In experiments on Cd2ZnSe3 (alloy, P63mc), the thermal conductivity is 2.449 W/(m K) (295 K, photopyroelectric diffusivity and effusivity). According to PET-OMat-S (machine-learned potential), Cd2ZnSe3 (cadmium zinc selenide) (space group Cmc21) has a directionally averaged lattice thermal conductivity κL at room temperature of 4.185 W/(m K) and an average κL at room temperature (isotopically pure) of 4.248 W/(m K).

According to PBEsol, Sc3AuGa2AlGe2 (space group Amm2) has a bulk modulus K of 98 GPa.

At the SG4 level, intermetallic TiVMoRu (space group F-43m) (remark: without LO-TO splitting) shows a maximum zone-center phonon frequency (no LO-TO splitting) of 289 cm^-1.

At the LDA level, intermetallic Ti2HfMo2 (space group R-3m) (fixed Ti2TaMo2 cell) shows a calculated bandgap of 0.0 eV.

According to r2SCAN, intermetallic RuAl3 (space group P-3m1) (remark: doubtful) has a ⟨vF⟩ of 5.938 10⁵ m/s.

According to r2SCAN+SOC, RbCdSbCl6 (space group P312) has a me* of 1.59 m₀.

At the HISS level, Fe6SnSi (space group P4/mmm) (remark: doubtful: the run may have ended in a false, metastable or unconverged electronic or spin state) shows a DOS near EF (about ±0.2 eV) of 0.303 states/eV per atom and a spin polarisation near the Fermi level of -41.38 %.

According to PET-OMAD-S (machine-learned potential), CdZn3Se3Te (space group R3m) has a heat of formation of -0.6 eV atom⁻¹.

At the r2SCAN level, Fr2MgZnI6 (francium magnesium zinc iodide) (space group P-3m1) shows a length of lattice vector a of 8.327 Å, a c of 6.990 Å, a calculated density of 5.132 g/cc and a ⟨dNN⟩ of 3.135 Å.

According to PET-OMAD-S (machine-learned potential), In2Ga2N3As (space group Pmm2) (+2.4% biaxial strain in the (010) plane) has a lowest zone-centre optic mode frequency (negative when imaginary) of 62.00 cm^-1.

At the r2SCAN level, Hf4Sn2Bi3Sb3 (space group Fmm2) shows a DOS near EF (about ±0.4 eV) of 0.359 states/eV per atom, a maximum phonon frequency at Γ (simulation cell) of 189.0 cm^-1 and a ΔH_mix relative to Hf2SnSb3 (P-4m2) and Hf2SnBi3 (P-4m2) of 28.59 meV per atom.

According to GAM, intermetallic La2CdCu (space group P4/mmm) (fixed La2AgCu cell) has an in-plane ρλ product of 13.10 10⁻¹⁶ Ω m² and a c-axis resistivity–mean free path product of 14.82 10⁻¹⁶ Ω m².

According to HISS+SOC, Ca2Pt3Sb (calcium platinum antimonide) (space group R-3m) has a DOS near EF (about ±0.2 eV) of 0.380 states/eV per atom.

According to PET-OMAD-S (machine-learned potential), Ta6AgPd3 (space group Amm2) has a heat of formation of -0.2 eV atom⁻¹.

According to PET-OMat-S (machine-learned potential), Al4SnSiS2 (space group I-4) has an average volume per atom of 24 Å^3/atom.

According to PET-OMAD-S (machine-learned potential), intermetallic MgYPdRh (space group F-43m) has a modulus of rigidity (Hill average) of 19.00 GPa, an E_VRH of 53.79 GPa, an elastic stiffness c11 of 112.3 GPa, an elastic stiffness c12 of 102.9 GPa, an elastic stiffness c44 of 43.38 GPa and an isotropic Poisson ratio (VRH) of 0.415.

According to HSE06, Ag (space group Fm-3m) (-0.8% uniaxial strain along [111]) has a DOS near EF (about ±0.2 eV) of 0.233 states/eV per atom and a ⟨vF⟩ of 16.24 10⁵ m/s.

According to HISS, intermetallic IrNiIn4 (space group P4/mmm) has a calculated bandgap of 0.0 eV.

At the PET-OMat-S (machine-learned potential) level, MgCu2VTe4 (space group I-42m) shows a bulk modulus K of 47 GPa.

At the r2SCAN level, SiGeO4 (space group Cc) (-0.8% biaxial strain in the (001) plane) (remark: without LO-TO splitting) shows a maximum zone-center phonon frequency (no LO-TO splitting) of 1120 cm^-1.

Experimentally, CdO (NaCl structure, Fm-3m) has a Debye temperature of 255 K (diffraction, divalent-ion scattering factors, X-ray Debye-Waller factors). At the LDA level, cadmium oxide (CdO) (space group Pm-3n) shows an isotropic Poisson ratio (VRH) of 0.436, a polycrystalline longitudinal sound velocity of 4.480 km/s, a polycrystalline shear wave velocity of 1.505 km/s and an elastic-constant Debye temperature TD of 190.2 K.

At the PET-OMat-S (machine-learned potential) level, intermetallic MgAg2Zn3 (space group P6/mmm) shows an elastic stiffness c44 of 29.18 GPa, an isotropic Poisson ratio (VRH) of 0.304, a polycrystalline longitudinal sound velocity of 4.171 km/s, a polycrystalline shear wave velocity of 2.215 km/s and an elastic-constant Debye temperature TD of 282.9 K.

At the r2SCAN+D3(BJ)-ATM level, LuGaO3 (lutetium gallium oxide) (space group R32) shows a low-frequency dielectric constant of 16.

According to r2SCAN+D3(BJ), tin dioxide (SnO2) (space group P42/nmc) has a maximum phonon frequency at Γ (simulation cell) of 742.0 cm^-1.